DFT (r2SCAN) run on In4Au3SnBi (space group P3m1, #156), cadmium incorporated on the indium sublattice (site 2 of 4), on 1 of 16 sublattice sites finished: density of states within about 0.4 eV of the Fermi level = 0.346 states/eV per atom
MACE-MPA-0 (machine-learned potential) run on Y2BiO2 (space group I4/mmm, #139), tin incorporated on the bismuth sublattice, on 1 of 5 sublattice sites finished: substitution energy = 0.4 eV
hybrid DFT (HSE06) run on Pd2P (space group Cmc21, #36), tellurium incorporated on the phosphorus sublattice (9-fold site), dopant: Te, 8.33% finished: density of states within about 0.4 eV of the Fermi level = 0.250 states/eV per atom
optB88-vdW run on Pb3Sn2SSe4 (100) (space group I4/mmm, #139), film thickness 8.5 Å (remark: doubtful: it includes the strain energy of another functional's geometry) finished: surface energy = 0.4 J/m2
DFT (LDA) run on Ga7AlTe3Se5 (space group P3m1, #156) (remark: doubtful: it includes the strain energy of another functional's geometry) finished: energy of formation = -0.4 eV/atom
DFT (r2SCAN) run on Rb2MnF5 (space group P4/mmm, #123), germanium incorporated on the manganese sublattice, on 1 of 4 sublattice sites (remark: doubtful: the moment doesn't fit the electron count, so bands are partly filled on this k-mesh) finished: net spin moment of the cell = 4.884 μB, largest spin moment on one atom = 4.264 μB
hybrid DFT (HSE06) run on La2YSc (11-20) (space group R3m, #160), film thickness 7.0 Å finished: work function = 2.8 eV
DFT-PBEsol run on Ag2AlGaSTe3 (space group P1, #1) (remark: doubtful) finished: mean electronic relative permittivity = 9.929, long-wavelength refractive index (mean over directions) = 3.151
DFT-PBEsol run on FeIr5 (space group Cm), (010) surface, 8.1 Å film finished: net moment = 0.4 μB/atom
DFT (LDA) run on Cu2ZnSiSe4 (space group Pmn21, #31), boron incorporated on the silicon sublattice, on 1 of 4 sublattice sites finished: calculated widest gap near the Fermi level = 0.532 eV, calculated gap between filled and empty levels = 0.000 eV; vs observed: undoped Cu2ZnSiSe4 (wurtz-stannite, Pmn21): band gap = 2.15 eV (indirect, E perpendicular to c, extrapolated to 0 K)
HLE17 run on WO3 (space group P4/nmm, #129) (remark: doubtful) finished: extinction coefficient at 589 nm = 0.803
DFT-PBEsol run on Co3Pd2CuSe8 (space group R3m, #160), platinum incorporated on the palladium sublattice (4-fold site), on 1 of 4 sublattice sites finished: substitution energy = 0.3 eV
MGGAC run on LiAuP2 (space group Cc) finished: calculated widest gap near the Fermi level = 0.609 eV, calculated gap between filled and empty levels = 0.609 eV
DD-RSH-CAM run on FeSeS (space group P21/c), neutral Se-on-S antisite, 24-atom cell finished: calculated widest gap near the Fermi level = 2.280 eV, calculated gap between filled and empty levels = 2.280 eV
hybrid DFT (HSE06) run on Rb3K2LiBi2 (space group R-3m, #166) finished: energy of formation = -0.4 eV/atom
r²SCAN+rVV10 run on MgAu3Cu (space group C2/c, #15), lithium incorporated on the magnesium sublattice, on 1 of 6 sublattice sites finished: density of states within about 0.4 eV of the Fermi level = 0.277 states/eV per atom
DFT (r2SCAN) run on Fe2Ga2S5 (space group P-3m1, #164) (remark: not the ground state) finished: net moment = 0.9 μB/atom
DFT (r2SCAN) run on Pd2In3 (space group P-3m1, #164) finished: volume = 20 Å³/atom
DFT-PBEsol run on Sr2SnO4 (space group Cmce, #64), vanadium incorporated on the tin sublattice, on 1 of 4 sublattice sites (remark: doubtful) finished: calculated widest gap near the Fermi level = 2.248 eV; vs observed: undoped Sr2SnO4 (Cmce): optical gap = 4.6 eV (roughly, at an unstated temperature, by optical absorption)
DFT-PBEsol run on Mn3Co4Si (space group I4/mmm, #139), titanium incorporated on the manganese sublattice (site 1 of 2), on 1 of 12 sublattice sites finished: density of states within about 0.4 eV of the Fermi level = 0.580 states/eV per atom, spin polarisation near the Fermi level = 78.92 %, net spin moment of the cell = 48.97 μB, largest spin moment on one atom = 2.945 μB
r²SCAN+SOC run on MgScZnIn (space group F-43m, #216), silver incorporated on the magnesium sublattice, on 1 of 8 sublattice sites finished: density of states within about 0.4 eV of the Fermi level = 0.342 states/eV per atom
SevenNet-0 (machine-learned potential) run on Al3P2As (space group P21, #4), tin incorporated on the phosphorus sublattice (site 2 of 2), on 1 of 16 sublattice sites finished: substitution energy = 2.0 eV
DFT-PBEsol run on RhPdAs (space group P-62m, #189) finished: density of states within about 0.2 eV of the Fermi level = 0.280 states/eV per atom, shear modulus (Hill average) = 60.46 GPa, Young's modulus (Hill average) = 165.1 GPa, elastic constant C11 = 287.1 GPa, elastic constant C12 = 191.9 GPa, elastic constant C13 = 167.1 GPa
DD-RSH-CAM run on ScCd3InO6 (space group R3m, #160), sodium incorporated on the cadmium sublattice (site 2 of 3), on 1 of 12 sublattice sites (remark: doubtful: the run may have ended in a false, metastable or unconverged electronic or spin state) finished: calculated widest gap near the Fermi level = 2.061 eV, calculated gap between filled and empty levels = 0.000 eV, net spin moment of the cell = 0.000 μB, largest spin moment on one atom = 0.153 μB